Comparing methods with experiment: lattice constant a

quadruple perovskite CaCu3V4O12
- calculated, GGA-PBE: 7.327 Å
- lab: 7.285 Å (diffraction)
- lab: 7.281 Å (polycrystal)

YAl2Ge2 (P-3m1)
- calculated, GGA-PBEsol: 4.243 Å
- calculated, GGA-PBE: 4.285 Å
- calculated, r²SCAN: 4.235 Å
- lab: 4.205 Å (diffraction)

L21 HfCo2Sn
- calculated, r²SCAN: 6.221 Å
- calculated, GGA-PBEsol: 6.169 Å
- lab: 6.218 Å (298 K)
- lab: 6.227 Å (Heusler)
- lab: 6.201 Å (AlCu2Mn type, powder)
- lab: 6.221 Å (polycrystal, powder XRD)

α-MoB2 (P6/mmm)
- calculated, r²SCAN: 3.019 Å
- calculated, GGA-PBEsol: 3.018 Å
- calculated, GGA-PBE: 3.025 Å
- lab: 3.05 Å (AlB2 type)
- lab: 3.06 Å (AlB2 (C32) type, boron-deficient, near 70 at.% B, X-ray diffraction)

A15 Nb3Ge
- calculated, r²SCAN: 5.145 Å
- calculated, LDA: 5.069 Å
- calculated, GGA-PBEsol: 5.103 Å
- lab: 5.143 Å (A15, CVD, unirradiated, about 76 at% Nb, X-ray diffraction)
- lab: 5.166 Å (β-W)

EuPd2Sn2 (P4/nmm)
- calculated, GGA-PBEsol: 4.536 Å
- calculated, PBE+U: 4.631 Å
- lab: 4.624 Å (single crystal, single-crystal X-ray diffraction)

Rb4OBr2 (I4/mmm)
- calculated, HSE: 5.481 Å
- lab: 5.444 Å (diffraction)

perovskite-type SmRh3B
- calculated, GGA-PBEsol: 4.179 Å
- lab: 4.195 Å (diffraction)